Measurements on MnPS3 (C2/m) find a band gap of 3.0 eV. At the rVV10 level, MnPS3 (C2/m) shows a calculated energy gap of 1.03 eV.

In the lab, Zn3P2 (P42/nmc) shows a band gap of 1.5 eV. According to HSE06 with spin-orbit coupling, alpha-Zn3P2 (P42/nmc) (r²SCAN-relaxed geometry) has a calculated energy gap of 1.19 eV.

At the HSE06+D3 level, CuH (P63mc) shows a calculated energy gap of 1.55 eV.

In experiments on PbVO3Cl (Pnma), the band gap is 2.25 eV (powder, diffuse reflectance). According to DFT-HSE06, PbVO3Cl (Pnma) (using the r2SCAN-rVV10 relaxed structure) has a calculated energy gap of 3.17 eV.